formula  space group  measured  theory  V/N [Å³ per atom]
Cl11Cs4GeISn  Cm  -  DFT-r2SCAN  32.9
MoNTi  I-4m2  -  PET-OMAD-S (machine-learned potential)  11.7
C3NNb2Ti2  I4/mmm  -  PET-OMat-S (machine-learned potential)  10.8
Hf2NbWO8  P1  -  PET-MAD-S 1.6 (machine-learned potential)  11.0
MgN2Re  P6_3/mmc  -  DFT-r2SCAN  9.8
ordered Sn0.25Si0.75  P3m1  -  DFT-PBE  24.0
ZrSeTe  P3m1  -  PBE+D3(BJ)  26.5
AlGaO3  R3c  -  PET-OMat-S (machine-learned potential)  9.4
Th2S3-type titanium sesquioxide  -  Ti2O3 (R-3c): volume = 10.44 Å³/atom (diffraction)  DFT-PBE  9.2
TaW  Cmme  -  DFT-PBEsol  16.5
titanium orthosilicate (TiSiO4)  I4_1md  -  DFT-r2SCAN  9.1
Ce4Fe2IrRuSi4  I-42m  -  DFT-PBEsol  18.4